At the PBEsol level, WTiO4 (Cmmm) ((001) plane strained biaxially by -1.5%) shows an atomic volume of 10.6 Å^3/atom.

At the revPBE level, cubic hafnium dioxide (Fm-3m) shows a calculated lowest direct bandgap of 3.879 eV. In experiments on HfO2 (phase not stated), the smallest direct gap is 5.9 eV.

According to Stillinger-Weber (force field), ordered Hg0.5Zn0.5S0.5Te0.5 (P3m1) (pressure: 6 GPa) has a frequency of the lowest Γ-point optical mode (negative values denote imaginary frequencies) of 65.21 cm^-1.

According to PBE, lead titanium oxide (PbTiO3) (Pm-3m) (remark: without LO-TO splitting) has a highest phonon wavenumber at q = 0 (without LO–TO splitting) of 464 cm^-1. In experiments on PbTiO3 (tetragonal, P4mm), the highest zone-centre phonon is 794 cm⁻¹ (single crystal, A1(LO3) mode, Raman).

According to PBEsol, LaYAl2O6 (R32) ((0001) plane strained biaxially by -2.4%) has an atomic volume of 10.1 Å^3/atom.

According to PBEsol, Hf3ZrO8 (Amm2) (on the lattice of Hf3TiO8) has a reciprocal of the direction-averaged inverse hole effective mass of 1.125 m0.

At the SevenNet-0 (machine-learned potential) level, cobalt aluminide (CoAl) (R-3m) (uniaxial strain ε = +0.75% along [11-20]) shows a strain energy of 0.175 meV atom⁻¹ and a tension-positive uniaxial stress of 0.549 GPa.

According to MACE-MPA-0+D3(BJ) (machine-learned potential), MoW3S8 (Imm2) (+0.8% biaxial strain in the (001) plane) has a strain energy of 1.222 meV atom⁻¹ and a mean biaxial stress (tension positive) of 1.345 GPa.

At the LDA level, VCl3 (R-3) (at 6 GPa) shows a density of states within about 0.2 eV of the Fermi energy of 0.769 states/eV per atom, a spin polarization near the Fermi level of 100 % and a maximum local spin moment of 1.615 μ_B.

According to PBEsol, Ti2PtNiSi2 (P21/m) (+1.12% shear strain between [100] and [010]) has a strain energy of 0.703 meV atom⁻¹ and a tangential stress of 1.460 GPa.

At the EAM (force field) level, TaW6Mo (P2/m) ((001) plane strained biaxially by -2%) shows a strain energy of 21.32 meV atom⁻¹ and a mean biaxial stress (tension positive) of -10.84 GPa.

According to PBE+D3(BJ), Nb2W2S7Se (P3m1) has a density of states within about 0.4 eV of the Fermi energy of 0.359 states/eV per atom.

According to revPBE, bismuth arsenide (BiAs) (P63/mmc) has an atomic volume of 28.5 Å^3/atom.

According to PBEsol, Cu4In3GaO8 (P2/m) (at 3 GPa) has an average electron effective mass of 0.48 m0.

According to PET-MAD-S 1.6+D3(BJ) (machine-learned potential), PbTiN2 (P3m1) has an atomic volume of 16.7 Å^3/atom.

At the PBEsol level, PdCo7 (Fmmm) shows an atomic volume of 11.1 Å^3/atom.

According to PET-OMAD-S (machine-learned potential), Ta2ZnSn (Pmmm) (+1.6% biaxial (001) strain at constant perpendicular cell length) has a strain energy of 10.25 meV atom⁻¹ and a mean biaxial stress (tension positive) of 5.730 GPa.

At the PBEsol level, Y2NBr3 (Ibam) (at 1.5 GPa) shows a reciprocal of the direction-averaged inverse hole effective mass of 0.596 m0.

According to PET-OMat-S+D3(BJ) (machine-learned potential), InGa2P3 (P3m1) has a Voigt–Reuss–Hill shear modulus of 39.82 GPa, a Hill-averaged Young's modulus of 101.4 GPa, a second-order elastic constant C11 of 133.2 GPa, a second-order elastic constant C12 of 46.38 GPa, a second-order elastic constant C13 of 39.59 GPa and a second-order elastic constant C33 of 152.0 GPa.

At the r2SCAN level, NiCu (Cmmm) (remark: doubtful) shows a density of states within about 0.2 eV of the Fermi energy of 0.846 states/eV per atom.

At the r2SCAN level, CoPtAl2 (P4/mmm) shows a density of states within about 0.2 eV of the Fermi energy of 0.266 states/eV per atom, a Fermi velocity averaged over the Fermi surface of 7.542 10⁵ m/s, a spin polarization near the Fermi level of 20.37 % and a maximum local spin moment of 1.053 μ_B.

According to MACE-MPA-0 (machine-learned potential), Cr3WSb4 (P2/m) (remark: doubtful: it relaxed to a cell whose proportions differ from the given one's by over 8%; without LO-TO splitting) has a highest phonon wavenumber at q = 0 (without LO–TO splitting) of 206 cm^-1.

At the MACE-MPA-0 (machine-learned potential) level, Ga2AlP3 (I-4m2) (+1% uniaxial strain along [100]) shows a strain energy of 0.732 meV atom⁻¹ and a tension-positive uniaxial stress of 1.124 GPa.

At the PET-OMat-S (machine-learned potential) level, bcc iron (Im-3m) shows an atomic volume of 11.4 Å^3/atom. As measured, it has a volume of 11.78 Å³/atom (298 K, diffraction).